First-principles data

Formula; Symmetry; Case; Theory; Calculated band gap [eV]; expt.
α-Si3N4; -; applied [0001]–[11-20] shear of +4.5%; HSE06; 6.0; unstrained Si3N4 (P31c): optical gap 5.6 eV (powder, diffuse reflectance edge)
Ca2CuNiGe2; P-4m2; -; r²SCAN+rVV10; 0.0; -
SnPtS4; Imma; -; HSE06; 1.6; -
SrHgCu2As2; P-3m1; -; HSE06; 0.0; -
ordered InP0.25As0.75; Pm; -; PBEsol; 0.0; -
CaMg2Sb2; P-3m1; -; vdW-DF2; 1.0; -
Hf2GaSi3; R-3m; -; HSE06; 0.0; -
InAl2BAs4; R3m; -; vdW-DF3-opt2; 0.0; -